Calculated properties

When Sc2ZrNiCu2Al3 in No. 38 (+2.25% biaxial strain in the (100) plane) is calculated with GGA-PBEsol, the V/N is 16.1 Å3/atom.
When Ge2Sb2Se5 in No. 164 (P-3m1 order with 43% unlike pairs) is calculated with rev-vdW-DF2, the V/N is 25.3 Å3/atom.
When La3Cu2Sn4 in No. 12 (+2% biaxial strain in the (100) plane) is calculated with HSE, the V/N is 27.2 Å3/atom.
When CH8N4O4Te in No. 2 (+1% biaxial strain in the (100) plane) is calculated with r²SCAN+D3(BJ), the V/N is 9.3 Å3/atom.
When Nd3Pt2In3 in P-62m is calculated with GGA-PBEsol, the V/N is 24.0 Å3/atom.
When MnNi8Pt2Pd in No. 38 is calculated with r²SCAN, the V/N is 12.1 Å3/atom.
We ran r²SCAN on wurtzite indium(III) phosphide and found that its V/N is 25.7 Å3/atom. When InP (F-43m) is measured, the volume is 25.27 Å³/atom (diffraction).
When SrBiPO6 in P312 is calculated with r²SCAN, the V/N is 13.5 Å3/atom.
When Mg2LaTaO6 in No. 148 (+2% uniaxial strain along [11-20]) is calculated with HSE, the V/N is 12.9 Å3/atom.
We ran GGA-PBEsol on InAl2Ga2Sb5 in P1 and found that its V/N is 30.0 Å3/atom.
We ran PET-OMat-S (machine-learned potential) on Mn6WFe in No. 38 and found that its V/N is 11.8 Å3/atom.
When Ca2PtO4 in Cmmm (at 3 GPa) is calculated with GGA-PBEsol, the V/N is 13.9 Å3/atom.
When NpAsSe in No. 129 is calculated with PET-OMat-S (machine-learned potential), the V/N is 22.2 Å3/atom.
When stannite Cu2HgSnS4 is calculated with r²SCAN, the V/N is 21.3 Å3/atom.
When Hf2CN in No. 12 (at 1.5 GPa) is calculated with r²SCAN, the V/N is 11.9 Å3/atom.
We ran PET-OMat-S (machine-learned potential) on CrNi3S4 in No. 215 and found that its V/N is 17.5 Å3/atom.
We ran MACE-MPA-0 (machine-learned potential) on TlPrS2 in No. 166 and found that its V/N is 29.1 Å3/atom.
We ran GGA-PBEsol on Nb7Ir in No. 166 and found that its V/N is 16.9 Å3/atom.
When Al2FeCu2 in No. 139 is calculated with MACE-MPA-0 (machine-learned potential), the V/N is 12.2 Å3/atom.
When FeV2S6 in No. 12 is calculated with rev-vdW-DF2, the V/N is 16.8 Å3/atom.
When C2HgN2Se2 in C2/m (at 0.5 GPa) is calculated with SevenNet-0+D3(BJ) (machine-learned potential) (remark: doubtful: it relaxed to a cell whose proportions differ from the given one's by over 8%), the V/N is 20.3 Å3/atom.
We ran GGA-PBEsol on Pb4Zn2Se3Te3 in No. 12 (at 3 GPa) and found that its V/N is 25.8 Å3/atom.
When cyclododecasulfur (sulphur) (+0.8% biaxial strain in the (010) plane) is calculated with PET-OMAD-S+D3(BJ) (machine-learned potential), the V/N is 22.8 Å3/atom. Experimentally, unstrained S (Pnnm) has a volume of 26.05 Å³/atom (diffraction).
We ran SevenNet-l3i5 (machine-learned potential) on Ga7AlP4Sb4 in No. 160 and found that its V/N is 24.9 Å3/atom.
When HfSnS4 in No. 12 (-1.5% biaxial strain in the (100) plane) is calculated with rev-vdW-DF2, the V/N is 22.3 Å3/atom.
We ran HSE on Sr2Sb2O2Se3 in No. 12 and found that its V/N is 24.0 Å3/atom. Experiment gives Sr2Sb2O2Se3 (P21/c) a volume of 24.05 Å³/atom (295 K, diffraction).
When hexagonal mercury(II) oxide is calculated with LDA, the V/N is 14.3 Å3/atom. When HgO (Imm2) is measured, the volume is 16.13 Å³/atom (diffraction).
We ran HSE on BaSr2CaMg4Co4Ga8 in I4/mmm and found that its V/N is 20.5 Å3/atom.
We ran GGA-PBEsol on VFe in No. 74 and found that its V/N is 11.5 Å3/atom. When VFe (Pm-3m) is measured, the volume is 12.32 Å³/atom (diffraction).
When ZrHfSiGe in Pmmm is calculated with MACE-MPA-0 (machine-learned potential), the V/N is 18.7 Å3/atom.
When BaCaGeS4 in P21/m (-3% uniaxial strain along [100]) is calculated with r²SCAN, the V/N is 25.3 Å3/atom.
When HfZrO4 in I41/a is calculated with r²SCAN, the V/N is 11.1 Å3/atom.